Computed values

When the 119Sn Mössbauer spectrum of orthorhombic CaSn2 in Cmmm is calculated with DFT-r2SCAN, the site-averaged isomer shift δ_IS (CaSnO3 or SnO2 reference) is 2.48 mm/s.

We ran DFT-r2SCAN on hexagonal YbRh6As4 in P-6m2 and found that its unscreened plasma frequency is 2.61 eV, its rms Fermi velocity ⟨v_F²⟩^(1/2) is 2.47 ×10⁵ m/s, its ρ_0 × λ is 19.8 ×10⁻¹⁶ Ω m², its plasma frequency along the direction where it is lowest is 2.59 eV, its maximum plasma frequency is 2.66 eV and its ρλ product along the best axis is 19.6 ×10⁻¹⁶ Ω m².

When tetragonal BaPtZn2P in I4mm is calculated with DFT-r2SCAN, the ⟨V_Bader⟩(Ba) is 23.7 Å³, the ⟨V_Bader⟩(Pt) is 25.3 Å³, the ⟨V_Bader⟩(Zn) is 14.9 Å³ and the ⟨V_Bader⟩(P) is 23.1 Å³.

We ran DFT-r2SCAN on orthorhombic SrSnO3 in Imma and found that its principal EFG component V_zz at the Sr site is -4.24 ×10²¹ V/m², its (V_xx − V_yy)/V_zz at the Sr site is 0.47, its magnitude of e²qQ/h at the Sr site is 31.2 MHz, its highest zero-field quadrupole resonance frequency of the Sr nuclei is 5.11 MHz, its principal EFG component V_zz at the Sn site is 0.92 ×10²¹ V/m² and its (V_xx − V_yy)/V_zz at the Sn site is 0.67. In experiments on SrSnO3 (Pnma), the field gradient asymmetry is 0.73 (for Sr, by nuclear magnetic resonance) and the quadrupole coupling is 31.6 MHz (for Sr, for ⁸⁷Sr, by nuclear magnetic resonance).

We ran DFT-r2SCAN on orthorhombic La3Ga2Si in Pnma and found that its magnetic polarization J is 0.076 T and its degree of spin polarisation at the Fermi energy is 18 %.

We ran DFT-r2SCAN on orthorhombic MgHfZnGa in Pmmm and found that its principal EFG component V_zz at the Mg site is 1.59 ×10²¹ V/m², its (V_xx − V_yy)/V_zz at the Mg site is 0.25, its magnitude of e²qQ/h at the Mg site is 7.64 MHz, its highest zero-field quadrupole resonance frequency of the Mg nuclei is 2.26 MHz, its principal EFG component V_zz at the Hf site is -7.08 ×10²¹ V/m² and its (V_xx − V_yy)/V_zz at the Hf site is 0.44.

We ran DFT-r2SCAN on Pd3AuO6 in Cmmm and found that its σ_abs/V for a small spherical nanoparticle in water at λ = 400–700 nm is 16 μm²/μm³ and its σ_abs/V for a small spherical nanoparticle in water at λ = 700–1350 nm is 5.0 μm²/μm³.

When NbMn2P12 in C2/c is calculated with DFT-r2SCAN, the ⟨V_Bader⟩(Nb) is 13.7 Å³, the ⟨V_Bader⟩(Mn) is 9.7 Å³ and the ⟨V_Bader⟩(P) is 15.9 Å³.